DFT results

With HSE06+D3, we obtain for Ca2Cl2O (space group P-3m1, trigonal) a cell length a of 3.697 Å, a length of lattice vector c of 9.053 Å, a ρ of 2.588 g/cc, a mean nearest-neighbour (NN) spacing of 2.572 Å and an average distance d_avg from O to the 6 nearest atoms of 2.514 Å. Calculations on a neutral Cr vacancy defect (site 2 of 2) in Ba2Cr2O8Sr (space group R3m, rhombohedral) (26-site supercell) with r2SCAN yield a D(E) averaged from about 0.4 eV below to about 0.4 eV above EF of 0.431 states/eV per atom, a near-EF spin polarization of 29.00 %, a M_tot per cell of 4.475 μB and a largest on-site spin moment of 0.833 μB. Calculations on neutral Al on the Ga site (site 3 of 4) in AlGa2PSb2 (space group P1, triclinic) (36-site supercell, all Δμ = 0 relative to the elemental phases) with PBEsol yield an energy of formation of -0.18 eV. With r2SCAN+SOC, we obtain for Ga substituting for Mo in Cr3Si-type Mo3Sn (substitution level 1/24) a substitution energy of 1.13 eV. Calculations on Hf substituting for Zr (3-fold site) in Zr3GeN2 (space group P63/mmc) (1 in 18) with HSE12s yield a D(E) averaged from about 0.4 eV below to about 0.4 eV above EF of 0.289 states/eV per atom. With LDA, we obtain for a neutral Cu-on-Ga antisite in MnCu2Ga (space group P4/mmm) (32-atom cell, from the pure elements) (remark: doubtful: it includes the strain energy of another functional's geometry) an energy of formation of 1.25 eV. With LDA, we obtain for a neutral Ge interstitial in ordered Ge2.5Si1.5C3 (space group P1, triclinic) (28-site supercell, all Δμ = 0 relative to the elemental phases) (remark: doubtful: it includes the strain energy of another functional's geometry) an energy of formation of 3.79 eV. Calculations on Ti substituting for Cd in wurtzite CdSe (dopant: Ti, 5.56%) with PBEsol+DMFT yield a maximum long-time d-shell magnetic moment in the paramagnetic phase of 1.926 μB and a max. instantaneous d moment of 2.115 μB. Calculations on Ga3In3SSe5 (space group Cm, monoclinic) with r2SCAN+rVV10 yield a me* of 0.15 mₑ. With PET-OMat-S (machine-learned potential), we obtain for Mg3TiNi4 (space group P4/mmm) an incompressibility of 97 GPa. Calculations on Zr substituting for Mg in chalcopyrite MgSiP2 (space group I-42d) (1 in 10) with SOGGA yield a M_tot per cell of 1.925 μB and a largest on-site spin moment of 0.717 μB. Calculations on LaO3Sc (space group P-6m2, hexagonal) with B1WC yield a calculated Eg of 2.84 eV. Experimentally, LaO3Sc (Pnma) has a band gap of 6.0 eV (onset of optical conductivity). With HSE06, we obtain for Ag3Pd5 (space group Cmmm, orthorhombic) a calculated Eg of 0.00 eV. Calculations on MnPd2Pt2Zn3 (space group Pmmm, orthorhombic) with r2SCAN+SOC yield a net magnetization of 0.58 μB per atom. With r2SCAN, we obtain for neutral Mn on the Ta site in Al2Ir2Mn2TaV (space group P-4m2, tetragonal) (32-site supercell, all Δμ = 0 relative to the elemental phases) (remark: doubtful: the run may have ended in a false, metastable or unconverged electronic or spin state) an energy of formation of 1.75 eV. Calculations on CdCs2F4 (space group I4/mmm, tetragonal) with PBEsol yield a me* of 0.48 mₑ.